{"compound": "Ga₂AlIn₃P₃As₃(10-10) surface", "space_group": "P31m, No. 157", "system": "18.5 Å thick film", "method": "HSE06@PBE", "E_vac − E_CBM [eV]": 3.84}
{"compound": "PbGeSSe(100) surface", "space_group": "Pmn2₁, No. 31", "system": "10.2 Å thick film", "method": "HSE06", "calculated energy gap [eV]": 0.87}
{"compound": "Zr₂S₂SeTe", "space_group": "Pm, No. 6", "system": "nanosheet, 1 layer thick", "method": "PBE+D3(BJ)", "cleaving energy [J m⁻²]": 0.42}
{"compound": "AlGa₂InO₆", "space_group": "R3, No. 146", "system": "Sn at the In position (Sn(In)), on 1 of 4 sublattice sites", "method": "r2SCAN", "remark": "doubtful: it includes the strain energy of another functional's geometry", "ΔE_sub [eV]": 1.91}
{"compound": "orthorhombic perovskite lanthanum scandium oxide", "method": "r2SCAN", "calculated energy gap [eV]": 4.57, "lab value": "band gap 6.0 eV (onset of optical conductivity)"}
{"compound": "HfGeSi₄N₈", "space_group": "R3m, No. 160", "method": "PET-OMAD-S (machine-learned potential)", "elastic stiffness constant C44 [GPa]": 169.8, "max. Γ phonon freq. (computed cell) [cm^-1]": 913.4, "GeSi₂N₄–HfSi₂N₄ mixing energy (R3m endmembers as reference) [meV/atom]": 33.59, "Poisson's ratio ν_H in the Hill approximation": 0.218, "longitudinal sound speed in the polycrystalline material [km s⁻¹]": 9.079, "aggregate shear-wave velocity V_S [km s⁻¹]": 5.454}
{"compound": "Ge₂Si₃(001) surface", "space_group": "C2/m, No. 12", "system": "10.7 Å thick hydrogen-passivated film", "method": "PBE", "ionization energy [eV]": 4.88}
{"compound": "TaNbWSe2S4", "space_group": "Cm", "method": "PBE+D3(BJ)", "mass density [g/cm³]": 7.218, "mean nearest-neighbor separation [Å]": 2.463, "lattice constant a [Å]": 15.54, "lattice parameter b [Å]": 3.294, "cell length c [Å]": 7.126, "β angle of the conventional unit cell [degrees]": 110.2}
{"compound": "1T-PtSSe", "system": "nanosheet, 1 layer thick", "method": "LDA", "remark": "doubtful: it includes the strain energy of another functional's geometry", "formation energy per atom [eV/atom]": -0.32}
{"compound": "HgCd₄MgS₆", "space_group": "Cm, No. 8", "method": "LAK", "remark": "doubtful: it includes the strain energy of another functional's geometry", "formation energy per atom [eV/atom]": -0.91}
{"compound": "Sn2SSe3", "space_group": "P2/m", "method": "PBE+D3(BJ)", "calculated largest E_g near the Fermi energy [eV]": 0.539, "calculated occupied-unoccupied gap [eV]": 0.539}
{"compound": "NbWMo", "space_group": "Fmm2", "system": "(010) surface, 11.3 Å film", "method": "r2SCAN", "mean nearest-neighbor separation [Å]": 2.721, "slab thickness between the outermost nuclei [Å]": 9.147, "shortest interatomic distance [Å]": 2.681}
{"compound": "PdTa2S3Se3", "space_group": "Cm", "system": "neutral S vacancy (site 3 of 3), 27-atom cell", "method": "LDA", "density of states within about 0.4 eV of the Fermi energy [states/eV per atom]": 0.212}
{"compound": "MgCdS2", "space_group": "P3m1", "system": "(11-20) surface, 8.2 Å film", "method": "GLLB-SC", "calculated smallest direct gap [eV]": 4.584}
{"compound": "B2 HgLa", "method": "LDA", "density of states within about 0.2 eV of the Fermi energy [states/eV per atom]": 1.411, "Fermi-surface average of v_F [10⁵ m/s]": 3.337}
{"compound": "Bi₃Ag₄Li₈Sb", "space_group": "P-43m, No. 215", "method": "r2SCAN", "mass density [g/cm³]": 6.679, "mean nearest-neighbor separation [Å]": 2.892, "lattice constant a [Å]": 6.748, "average nearest-neighbor distance around Bi (CN = 8) [Å]": 2.939, "average nearest-neighbor distance around Sb (CN = 8) [Å]": 2.871}
{"compound": "InOCl", "space_group": "Pmmn", "method": "PBE+D3(BJ)", "harmonic mean of the directional hole effective masses [m_0]": 1.427}
{"compound": "Cu2Al3", "space_group": "C2/m", "method": "PBEsol", "mean atomic volume [Å³ per atom]": 13.8}
{"compound": "Nb₄Ta₂N₃", "space_group": "C2/m, No. 12", "method": "PET-OMAD-S (machine-learned potential)", "aggregate shear-wave velocity V_S [km s⁻¹]": 3.178, "Debye temperature derived from elastic moduli [K]": 447.6}
{"compound": "TiZrSi₂", "space_group": "Pmn2₁, No. 31", "method": "PBE", "mean atomic volume [Å³ per atom]": 16.4}
{"compound": "Al₂PAs", "space_group": "Pm, No. 6", "system": "Bi at the As position (Bi(As)) (site 2 of 3), on 1 of 12 sublattice sites", "method": "r2SCAN", "lattice constant a [Å]": 6.860, "lattice parameter b [Å]": 3.962, "cell length c [Å]": 9.709, "average of the 4 shortest interatomic distances from the doping site [Å]": 2.631, "ΔV/V (per-atom volumes) [%]": 1.424}
{"compound": "Ga₂TeSe", "space_group": "P-3m1, No. 164", "method": "vdW-DF-cx", "calculated smallest direct gap [eV]": 0.388, "lab value": "GaTe0.5Se0.5 (alloy, monoclinic, C2/m): band gap 1.8 eV (nanostructure, photoluminescence)"}
{"compound": "Cu₃AgCo(010) surface", "space_group": "Imm2, No. 44", "system": "7.2 Å thick film", "method": "PBEsol", "magnetization M [Bohr magnetons per atom]": 0.33}
{"compound": "orthorhombic PtSi", "space_group": "Pnma", "system": "(001) surface, 11.9 Å film", "method": "PBEsol", "surface energy γ [J m⁻²]": 1.72}
{"compound": "AlSe", "space_group": "C2/m", "system": "sheet, 1 layer", "method": "LDA", "ionization energy [eV]": 5.29}
{"compound": "SnWO₄(100) surface", "space_group": "Cmmm, No. 65", "system": "3.4 Å thick film", "method": "PET-OMat-S (machine-learned potential)", "surface energy γ [J m⁻²]": 1.70}
{"compound": "Mg₈Ca₃Sr", "space_group": "P3m1, No. 156", "method": "r2SCAN", "remark": "doubtful", "density of states within about 0.4 eV of the Fermi energy [states/eV per atom]": 0.678}
{"compound": "In5PAs3Sb", "space_group": "R3m", "method": "PET-MAD-S 1.6 (machine-learned potential)", "formation energy per atom [eV/atom]": -0.33}
{"compound": "tetragonal WSi2", "space_group": "I4/mmm", "system": "(001) surface, 15.6 Å film", "method": "PBE", "remark": "doubtful: it includes the strain energy of another functional's geometry", "surface energy γ [J m⁻²]": 2.53}
{"compound": "YGe₃(001) surface", "space_group": "Cmcm, No. 63", "system": "7.8 Å thick film", "method": "r2SCAN", "mean nearest-neighbor separation [Å]": 2.588, "slab thickness between the outermost nuclei [Å]": 6.121, "shortest interatomic distance [Å]": 2.430}
{"compound": "NbLaBa₂O₆", "space_group": "C2/m, No. 12", "method": "PBEsol", "calculated energy gap [eV]": 2.98}
{"compound": "FeCo₂Si", "space_group": "Fm-3m, No. 225", "system": "neutral Fe-on-Co antisite defect (Fe(Co)), 32 atoms/cell", "method": "PBEsol", "average outward displacement of the defect's nearest neighbors [Å]": -0.011, "maximum displacement of a host atom from its unrelaxed position [Å]": 0.016}